## In3N2P [I-4m2]
HISS results
remark: doubtful
calculated band gap: 0.29 eV

## HfLiNO [P-6m2]
hybrid DFT (HSE06) results
calculated band gap: 2.74 eV

## CdI2-type SiS2 [P-3m1], at 3 GPa
DFT (LDA) results
calculated band gap: 0.89 eV

## NaInO2 (sodium indate) [R-3m]
PBEsol+D3 results
calculated band gap: 2.04 eV
experiment: band gap = 3.85 eV (powder, diffuse reflectance)

## InZn3Zr4 [P4/mmm]
hybrid DFT (HSE06) results
calculated band gap: 0.00 eV

## Fe4Re [I4/mmm]
PBEsol+DMFT results
calculated band gap: 0.00 eV

## OF2 (oxygen difluoride) [I4_1/amd]
DD-r2SCANH results
calculated band gap: 12.28 eV

## Sc3W2Se [Immm]
hybrid DFT (HSE06) results
calculated band gap: 0.00 eV

## ordered Ge0.625Si0.375 [Cm]
hybrid DFT (HSE06) results
calculated band gap: 1.07 eV

## Ag2GeS2Te2Zn [Fmm2]
HISS results
calculated band gap: 0.57 eV

## Cu2P [Fm-3m]
DFT (r2SCAN) results
calculated band gap: 0.00 eV

## As3In4N [Pmm2]
vdW-DF-cx results
calculated band gap: 0.00 eV

## AlGaN3Sc [Imm2], under uniaxial strain of -1.5% in the [010] direction
revPBE0 results
calculated band gap: 3.69 eV

## Al2S2Te [I4_1md]
hybrid DFT (HSE06) results
calculated band gap: 3.56 eV

## Br5CsRb3Tl [P1]
hybrid DFT (HSE06) results
calculated band gap: 4.74 eV

## LiGaSTe [Cc]
hybrid DFT (HSE06) results
calculated band gap: 3.05 eV